Computed values

Crystal & Space group & System & Functional & Volume per atom [Å³ per atom] & measured \\
\hline
O3-lithium nickel oxide & - & +1.2% biaxial strain parallel to (0001) & SevenNet-0 (machine-learned potential) & 8.9 & - \\
In$_3$AlSb$_4$ & #25 & - & SevenNet-0 (machine-learned potential) & 34.9 & - \\
ReO3-type tungsten trioxide & - & under uniaxial strain of -1% in the [110] direction & PBEsol & 13.7 & unstrained WO3 (P21/c): volume = 13.24 Å³/atom (diffraction) \\
Fe$_2$ZrO$_5$ & #63 & - & PBE+U & 12.8 & - \\
BaPdAgIn$_2$ & #107 & - & PBE & 26.8 & - \\
PdNiSi & #156 & under uniaxial strain of +0.5% in the [1$\bar{1}$00] direction & SevenNet-l3i5 (machine-learned potential) & 13.2 & - \\
ScInO2Se & P2/m & at 10 GPa & PET-OMAD-S (machine-learned potential) & 15.1 & - \\
SrCaTi$_2$O$_6$ & #121 & at 4 gigapascals & PBEsol & 11.1 & - \\
Tm$_4$LaFe$_{10}$Si$_{10}$ & #139 & - & PBE & 15.0 & - \\
L12 Ni3Pd & Pm-3m & - & SevenNet-l3i5 (machine-learned potential) & 12.1 & - \\
NbWCr2N2 & P4/nmm & -1.5% biaxial strain in the (100) plane & r2SCAN & 10.6 & - \\
B$_2$NSb & #187 & - & rev-vdW-DF2 & 15.7 & - \\